First-principles data

Task: estimate the DFT-r2SCAN result for ordered Sn₀.₅Ge₀.₂₅Si₀.₂₅O₂ (Cmm2).
Answer: vt (polycrystal) 4.528 km/s and ΘD (elastic) 691.0 K

Q: What does HSE06@PBE give for α-CaF₂?
A: The computed direct band gap is 10.15 eV.
As measured, CaF2 (Fm-3m) has a smallest direct gap of 12.1 eV (far-UV reflectance).